Crystal; Symmetry; Functional; Result; experimental value
Y4CoSe3; P2/c; r2SCAN; largest sphere-integrated spin magnetisation 0.91 Bohr magnetons; -
Zr2FeIr3Si4; P-4m2; r2SCAN; largest sphere-integrated spin magnetisation 1.85 Bohr magnetons; -
MgMn2RuC; P4/mmm; r2SCAN; "largest sphere-integrated spin magnetisation 3.12 Bohr magnetons; energy by which the best altermagnetic configuration is favored over the best non-altermagnetic one -189 meV per magnetic atom"; -
Cs3NiCl5; P-1; r2SCAN+U+rVV10; largest sphere-integrated spin magnetisation 1.68 Bohr magnetons; -
BaCoAs2; Fmm2; r2SCAN; "largest sphere-integrated spin magnetisation 1.22 Bohr magnetons; energy by which the best altermagnetic configuration is favored over the best non-altermagnetic one -84 meV per magnetic atom"; -
Cs4MnSbCl12; P4/mmm; r2SCAN+U+rVV10; largest sphere-integrated spin magnetisation 3.77 Bohr magnetons; -
Zr6CoRh5; Immm; r2SCAN; largest sphere-integrated spin magnetisation 1.68 Bohr magnetons; -
K2Mn3Br2Cl6; R-3m; r2SCAN+U+rVV10; largest sphere-integrated spin magnetisation 4.50 Bohr magnetons; -
eta-Mn3N2; I4/mmm; r2SCAN; largest sphere-integrated spin magnetisation 3.39 Bohr magnetons; ordered moment = 3.4 μB (for Mn, 11 K, neutron powder diffraction)
NaUBr6; C2/c; r2SCAN+rVV10; largest sphere-integrated spin magnetisation 1.20 Bohr magnetons; -
VCrGaC; P-3m1; r2SCAN; largest sphere-integrated spin magnetisation 1.82 Bohr magnetons; -
MgMnPt2; I4/mmm; r2SCAN; largest sphere-integrated spin magnetisation 4.10 Bohr magnetons; -